Crystal	Space group	Case	Method	Remark	Calculated VBM–CBM gap [eV]	lab value
Ta3Fe3C	Fd-3m	-	r²SCAN	-	0.00	-
LiLa2BiI6	Cm	-	r²SCAN+D4	-	0.87	-
Sn3BrCl5	Amm2	-	HSE06	-	3.40	-
Pb3CdO4Br2	I-4m2	-	HSE06	-	1.19	-
Cs2PdBrCl4	P4/mmm	-	HSEsol	-	0.00	-
SrZnGa	P6_3/mmc	-	r²SCAN	-	0.00	-
PaO2Cl	Cmcm	no spin	r²SCAN+rVV10	-	2.95	-
barium thorate	Pnma	-	HSE06	-	5.53	-
TlPbF3	R3c	-	HSE06	-	4.68	-
CsSnBi	Imm2	-	PBE0	-	1.68	-
(H3O)Cl3	Cm	-	rev-vdW-DF2	-	2.50	-
TlCuMnO2	Ima2	-	r²SCAN	-	0.88	-
LiScSiO4	Cmcm	-	DD-r²SCANH	-	6.90	-
niobium dioxyfluoride	P6/mmm	-	r²SCAN	-	2.04	NbO2F (alloy, Pm-3m): band gap 3.1 eV (diffuse reflectance)
Rb2ScCl5	P4/mmm	-	DD-r²SCANH with spin-orbit coupling	-	7.07	-
bismuth sulfide iodide	F-43m	-	HSE06	-	2.60	BiSI (Pnma): optical gap 1.58 eV (light polarised E perpendicular to c)
Hg2Te2O7	Imm2	-	r²SCANh	-	1.33	-
CaFeO(BO3)	Pm	-	r²SCAN	-	1.54	-
zinc-blende AlAs	F-43m	-	HSE06	-	2.08	band gap 2.16 eV
zircon terbium vanadate	-	-	HSE06	4f levels left out	4.49	-
Zr4OCl4	R-3m	-	r²SCAN+D4	-	0.00	-
K3CuC4	Ibam	-	HSE06	-	4.02	-
NaScO2	Fd-3m	-	HSE06	-	5.38	-
Mg(PO2F2)2·2H2O	P-1	-	HSE06+D3	-	7.52	-
tetragonal lanthanum oxyfluoride	-	-	HSE06	-	6.41	-
Hg3TeI4	R3c	-	HSE06	-	2.16	-
YAuO2	R-3m	-	r²SCANh	-	3.62	-
HgIBr	Cm	-	HSE06	-	2.93	HgIBr (alloy, Cmc21): band gap 2.7 eV (approximate absorption edge from UV-vis diffuse reflectance)
marcasite-type RuP2	Pnnm	-	PBE	-	0.49	optical gap 1.0 eV (ceramic, 298 K, approximate, sintered, diffuse reflectance)
TiIF3	Cmcm	-	r²SCAN+D4	-	0.15	-
CsSrYBr6	Pc	-	r²SCAN+rVV10	-	4.55	-
KMnSb	P4/nmm	-	HSE06	-	1.74	-